Simulation summary

FeSbAs [Pmn2₁, No. 31] / PBEsol / volume: 17.0 Å³ per atom
GaAlInB2N5 [Cm], -2.4% biaxial strain in the (001) plane / PBEsol / energy relative to the unstrained cell: 14.57 meV/atom / mean in-plane stress, positive in tension: -10.70 GPa
NbMo₄Si [Amm2, No. 38] / vdW-DF3-opt1 / density of states within about 0.4 eV of the Fermi level: 0.782 states/eV per atom / energy of mixing from Nb5Si and Mo5Si in the Cmmm structure: -25.70 meV/atom
Ru₂Pd₄NiPtGe₄ [I4̄2m, No. 121] / HSE06 / calculated band gap: 0.00 eV
WCo₃Al₂ [P4/mmm, No. 123], under biaxial strain of +0.75% in the (001) plane / r2SCAN / strain normal to the (001) plane: -0.610 %
Sc2AuO2 [I4/mmm] / HSE06 / calculated band gap: 0.00 eV
Cs₂Cd₂SPo₂ [C2/m, No. 12], uniaxial [001] strain of +3%, laterally clamped / HSE06 (remark: without LO-TO splitting) / top optical phonon: 300 cm⁻¹
Li₂PdO₃ [C2/m, No. 12] / r2SCAN+D3(BJ)-ATM / volume: 8.9 Å³ per atom
NaAuF₂ [P6₃/mmc, No. 194] / TASK / hole mass (harmonic mean over directions): 1.523 m_e / median energy of the optical transitions: 5.798 eV
GaB₃N₃As [P3m1, No. 156] / HSE12s (remark: doubtful) / calculated smallest direct gap: 0.555 eV
Ga₄N₃As [P3m1, No. 156], uniaxial [11̄00] strain of +3%, laterally clamped / r2SCAN (remark: without LO-TO splitting) / top optical phonon: 637 cm⁻¹
CrAg₈ [I4/mmm, No. 139] / r2SCAN / lowest optical phonon at the zone centre (negative if imaginary): 89.99 cm⁻¹
FeMnO₃ [R3̄, No. 148] / r2SCAN / lowest optical phonon at the zone centre (negative if imaginary): 92.00 cm⁻¹
NaAlAsH [P6₃mc, No. 186], pressure: 3 GPa / PET-MAD-S 1.6 (machine-learned potential) / volume: 17.3 Å³ per atom
SnGeSi₂O₈ [P2/m, No. 10] / HSE06 / calculated band gap: 4.58 eV
SiS₂ [Pnnm, No. 58] / PBEsol / lowest optical phonon at the zone centre (negative if imaginary): -73.46 cm⁻¹
Ga₃AlP₂Sb₂ [P3m1, No. 156], [112̄0] axis strained uniaxially by +2% / HSE06 / energy relative to the unstrained cell: 3.034 meV/atom / uniaxial stress, positive in tension: 1.980 GPa
Fr₂RbBiH₅F [I4mm, No. 107] / PBEsol / mean electron mass: 0.47 electron masses
Ni₅Tl [Cmmm, No. 65] / PET-OMat-S (machine-learned potential) / lowest optical phonon at the zone centre (negative if imaginary): 99.39 cm⁻¹
AlB₄Sb₅ [R3m, No. 160] / HSE06 / energy of formation: 0.31 eV per atom
ZrWSi [Pnma] / r2SCAN / energy of formation: -0.68 eV per atom
Mg₃ZnO₄ [P4/mmm, No. 123], [100] axis strained uniaxially by -4.5% / HSE06 / calculated band gap: 4.46 eV
Sr6SnSiO2 [Fm-3m] / r2SCAN (remark: doubtful: the cell and its end members may not have kept one structure) / energy of mixing from Sr3SnO and Sr3SiO in the Pm-3m structure: 4.458 meV/atom
Pb₄CdSTe₄ [R3̄m, No. 166], [11̄00] axis strained uniaxially by +2% / r2SCAN0+SOC / volume: 31.5 Å³ per atom
Ta₂VCN₂ [Cm, No. 8] / LDA / density of states within about 0.2 eV of the Fermi level: 0.537 states/eV per atom
Nb [Im3̄m, No. 229], under biaxial strain of -2% in the (001) plane / PBEsol / resistivity times mean free path, ρλ (in the basal plane): 3.716 10⁻¹⁶ Ω m² / resistivity times mean free path, ρλ (along c): 3.863 10⁻¹⁶ Ω m² / energy relative to the unstrained cell: 12.19 meV/atom / mean in-plane stress, positive in tension: -5.811 GPa
In₄GaN₅ [C2/m, No. 12], using the Sc₄GaN₅ cell parameters / HISS / calculated band gap: 2.86 eV [measured: Ga0.2In0.8N (alloy, P63mc): band gap = 0.98 eV (film, 10 K, photoluminescence)]
Mg2Zn3O5 [R3m] / PBEsol (remark: doubtful) / static permittivity: 8.2
CdS [P3221] / SCAN+rVV10 / volume: 21.4 Å³ per atom [measured: CdS (F-43m): volume = 24.81 Å³/atom (diffraction)]
B20 CrGe / MACE-MPA-0 (machine-learned potential) / lowest optical phonon at the zone centre (negative if imaginary): 108.5 cm⁻¹
Ga₂AlPAs₂ [P3m1, No. 156] / SevenNet-l3i5 (machine-learned potential) / elastic constant C44: 29.12 GPa / Poisson's ratio (Hill average): 0.286 / Vickers hardness (empirical estimate): 5.028 GPa / longitudinal speed of sound in a polycrystal: 5.114 km/s / transverse speed of sound in a polycrystal: 2.797 km/s / elastic Debye temperature: 328.5 K
MnCu5 [Cmmm] / PBEsol / net moment: 0.64 μB per atom